DFT results

Calculations on cubic Co16Zr6Ge7 [Fm-3m, No. 225] with GGA-PBE yield a unit-cell parameter a of 11.57 Å. Measurements on Co16Zr6Ge7 (Fm-3m) find a = 11.625 Å (Mg6Cu16Si7 type).
With GGA-PBE, we obtain for AlInGa2O6 [P-3m1] (-1.5% biaxial strain in the (10-10) plane) a conduction-band effective mass of 0.24 mₑ.
With GGA-PBE, we obtain for PtNi3Si4 [Pm] (+2.25% shear strain between [100] and [010]) a near-Fermi-level density of states (DOS, window half-width ≈ 0.2 eV) of 0.303 states/eV per atom, a strain energy of 2.121 meV atom⁻¹ and a τ of 2.352 GPa.
With r²SCAN, we obtain for monoclinic BiCsO2 [C2/c, No. 15] (fixed RbBiO2 cell) (remark: without LO-TO splitting) a highest-frequency Γ mode without LO–TO splitting of 561 cm-1.
With PET-MAD-S 1.6 (machine-learned potential), we obtain for tetragonal ZnHgTe2 [P-4m2, No. 115] a lowest Γ-point phonon frequency excluding acoustic modes (imaginary reported as negative) of 36.22 cm-1.
Calculations on orthorhombic HfLaNO2 [Pmma, No. 51] with r²SCAN yield a mean atomic volume of 14.1 Å³ per atom.
Calculations on orthorhombic Ge2N2O [Cmc21, No. 36] (+2% uniaxial deformation along [010]) with GGA-PBEsol yield a unit-cell parameter a of 9.333 Å, a lattice constant b of 5.911 Å, a c lattice constant of 5.139 Å, a volumetric mass density of 4.434 g/cm3, a nearest-neighbor distance averaged over all atoms of 1.804 Å and a shortest N–neighbor distance in the first coordination shell of 1.838 Å. As measured, Ge2N2O (Cmc21) has a = 9.312, b = 5.755, c = 5.105 Å (diffraction, on the paper's own axes).
With GGA-PBEsol, we obtain for an ultrathin sheet of WSSe (biaxial in-plane strain ε = -2.4%) a nearest-neighbor distance averaged over all atoms of 2.430 Å, a vertical height h between the lowest and highest atoms of 3.303 Å, a shortest Se–neighbor distance in the first coordination shell of 2.509 Å and a longest center-to-vertex distance in the Se coordination polyhedron of 2.509 Å.
Calculations on an ultrathin sheet of BiSbSeTe2 (+0.8% in-plane uniaxial strain perpendicular to the shortest lattice vector) with MACE-MPA-0 (machine-learned potential) yield a lowest Γ-point phonon frequency excluding acoustic modes (imaginary reported as negative) of 38.43 cm-1.
Calculations on tetragonal FeHgBa2S4 [P4/mmm, No. 123] with GGA-PBEsol yield a net spin moment of 0.40 μB/atom.
Calculations on S [P3221] (-0.75% biaxial strain in the (0001) plane) with PBEsol+D3 yield a conduction-band effective mass of 0.45 mₑ.
With HSE06@PBE, we obtain for tetragonal AlInN2 [I-42d, No. 122] a calculated energy gap of 2.50 eV. In the lab, Al0.5In0.5N (alloy, wurtzite, P63mc) shows an optical gap of 2.56 eV (film, sputtered on sapphire, degenerate n-type 10^20-10^21 cm-3, Burstein-Moss shifted).
Calculations on WZ InP (under 1 GPa) with Vashishta (force field) yield a mean atomic volume of 25.5 Å³ per atom. Measurements on InP (F-43m) at ambient pressure find a volume of 25.27 Å³/atom (diffraction).
With DFT-LDA, we obtain for orthorhombic MoNb [Cmmm, No. 65] (+1.5% shear deformation between [010] and [100]) a near-Fermi-level density of states (DOS, window half-width ≈ 0.2 eV) of 0.591 states/eV per atom, a ⟨v_F⟩ of 8.124 10⁵ m/s, a strain energy of 0.684 meV atom⁻¹ and a τ of 0.875 GPa.
Calculations on trigonal ZnCdMgO3 [P3m1, No. 156] with GGA-PBE (remark: doubtful) yield a m_h* (harmonic average over directions) of 1.095 mₑ.
Calculations on hexagonal WS [P-6m2, No. 187] (fixed NbS cell) with DFT-LDA yield a near-Fermi-level density of states (DOS, window half-width ≈ 0.2 eV) of 0.833 states/eV per atom and a ⟨v_F⟩ of 5.610 10⁵ m/s.
With PET-OMat-S (machine-learned potential), we obtain for tetragonal Al2PAs [P-4m2, No. 115] a lowest Γ-point phonon frequency excluding acoustic modes (imaginary reported as negative) of 117.3 cm-1.
With GGA-PBE, we obtain for monoclinic NbTaAg2O6 [Cm, No. 8] a volumetric mass density of 7.583 g/cm3, a nearest-neighbor distance averaged over all atoms of 2.079 Å, a unit-cell parameter a of 5.675 Å, a lattice constant b of 5.666 Å, a c lattice constant of 7.975 Å and a β angle of the conventional unit cell of 90.08 degrees.
Calculations on monoclinic AlGa6As6Sb [Cm, No. 8] (ε_biax = +1.6% in the (001) plane, all other strains zero) with GGA-PBEsol yield a nearest-neighbor distance averaged over all atoms of 2.495 Å, a shortest Ga–neighbor distance in the first coordination shell of 2.482 Å and a longest center-to-vertex distance in the Ga coordination polyhedron of 2.646 Å.
Calculations on tetragonal AlGaCu2Te4 [I-4, No. 82] (-1.2% uniaxial deformation along [100]) with PBE+D3(BJ) yield a calculated direct band gap of 0.420 eV. Measurements on AlGaCu2Te4 (alloy, I-42d) find a band gap of 1.42 eV (nanostructure).
Calculations on As2Se5 [Fdd2] with rev-vdW-DF2 (remark: doubtful: it relaxed to a cell whose proportions differ from the given one's by over 8%) yield a m_h* (harmonic average over directions) of 0.879 mₑ, a VRH shear modulus G of 3.00 GPa, an E_Hill of 8.01 GPa, a ν_H of 0.334 and an aggregate compressional wave velocity V_P of 1.669 km s⁻¹.
With EAM (force field), we obtain for cubic Ni3Pd [Fm-3m, No. 225] a mean atomic volume of 12.4 Å³ per atom.
Calculations on Sr3HfZr2O9 [P4/mmm] (+2% uniaxial strain along [001], other dimensions held) with rev-vdW-DF2 yield a conduction-band effective mass of 0.50 mₑ.
With GGA-PBE, we obtain for rhombohedral In2GaLaO6 [R3, No. 146] a volumetric mass density of 6.763 g/cm3, a nearest-neighbor distance averaged over all atoms of 2.093 Å, a unit-cell parameter a of 5.577 Å, a c lattice constant of 14.61 Å and an average distance from the In site to its 6 nearest neighbors of 2.222 Å.
Calculations on CuCoAl2 [Fm-3m] with GGA-PBE yield a θ_D from the mean sound velocity of 472.6 K.
Calculations on orthorhombic CoTiSi [Pnma, No. 62] with MACE-MPA-0 (machine-learned potential) yield a formation enthalpy of -0.85 eV atom⁻¹.
Calculations on orthorhombic CrCuBa2F8 [Fmmm, No. 69] (-0.75% (100) biaxial strain) with GGA-PBE yield a mean atomic volume of 17.3 Å³ per atom.
With r²SCAN, we obtain for rhombohedral InGaO3 [R-3, No. 148] (fixed ScInO3 cell) a calculated energy gap of 1.58 eV. Measurements on unstrained InGaO3 (β-Ga2O3 type, C2/m) find a band gap of 3.3 eV (approximate).
With GGA-PBE, we obtain for monoclinic WZnSr2O6 [P21/c, No. 14] (+1.5% (001) biaxial strain) a unit-cell parameter a of 5.761 Å, a lattice constant b of 5.763 Å, a c lattice constant of 9.752 Å, a volumetric mass density of 6.608 g/cm3, a nearest-neighbor distance averaged over all atoms of 2.077 Å and a shortest W–neighbor distance in the first coordination shell of 1.935 Å. Experimentally, WZnSr2O6 (P21/c) has a = 5.63, b = 5.606 Å (powder X-ray diffraction, on the paper's own axes).
With HSE06@PBE, we obtain for monoclinic AlB3N3P [Cm, No. 8] (+3% (001) biaxial strain) a calculated direct band gap of 2.581 eV.
With MACE-MPA-0 (machine-learned potential), we obtain for cubic AlFe2V [Fm-3m, No. 225] a B_0 of 221 GPa.
With TPSS, we obtain for monoclinic Ti3HfSi4 [Pm, No. 6] (+1.5% (001) biaxial strain) a near-Fermi-level density of states (DOS, window half-width ≈ 0.2 eV) of 0.299 states/eV per atom.